Calculated properties

| crystal | space group | system | functional | volume [Å³ per atom] | expt. |
|---|---|---|---|---|---|
| MnCrTe<sub>2</sub> | Pmma | started as Pmc21 | DFT (PBE) | 23 | - |
| ZrAl<sub>2</sub>ZnN<sub>4</sub> | Pm | - | PET-OMat-S (machine-learned potential) | 12 | - |
| MgHgTe2 | R-3m | - | r2SCAN meta-GGA | 28 | - |
| zincblende indium phosphide | F-43m | - | AM05 | 26 | volume 25.27 Å³/atom (diffraction) |
| ordered Ba<sub>0.5</sub>Sr<sub>0.5</sub>Ti<sub>0.5</sub>Hf<sub>0.5</sub>O<sub>3</sub> | I-4 | +1% biaxial strain in the (110) plane | DFT (PBEsol) | 13 | - |
| Al<sub>4</sub>In<sub>3</sub>P<sub>3</sub>As<sub>4</sub> | R3m | -0.8% uniaxial strain along [0001] | PET-OMat-S (machine-learned potential) | 25 | - |
| SrSnO3 | Cmcm | - | PBEsol+D3(BJ) | 13 | SrSnO3 (Pnma): volume 13.13 Å³/atom (diffraction) |
| rocksalt lithium hydride | - | +3% uniaxial strain along [110] | MACE-MPA-0 (machine-learned potential) | 8 | unstrained LiH (Fm-3m): volume 8.16 Å³/atom (diffraction) |
| SnTiSr<sub>2</sub>O<sub>6</sub> | P4/mmm | at 16 GPa | DFT-LDA | 11 | - |
| InAlP2 | P-4m2 | - | PET-OMAD-S (machine-learned potential) | 23 | - |
| ScCsRb<sub>2</sub>F<sub>6</sub> | I4/m | - | PET-MAD-S 1.6+D3(BJ) (machine-learned potential) | 20 | - |
| ZrRu<sub>2</sub>N<sub>3</sub> | P-3m1 | - | DFT (PBE) | 11 | - |
| ordered InAs<sub>0.75</sub>Sb<sub>0.25</sub> | Cm | - | DFT (PBEsol) | 30 | - |
| ordered Sn<sub>0.25</sub>Si<sub>0.75</sub> | Pmma | +4.5% uniaxial strain along [010] | DFT (PBE) | 24 | - |
| rhombohedral Bi3AlO6 | R3, no. 146 | biaxially strained by +3% in the (0001) plane | PET-OMAD-S+D3(BJ) (machine-learned potential) | 14 | - |
| Sn5SbAs6 | Cm | -0.5% biaxial strain in the (100) plane | DFT (PBE) | 26 | - |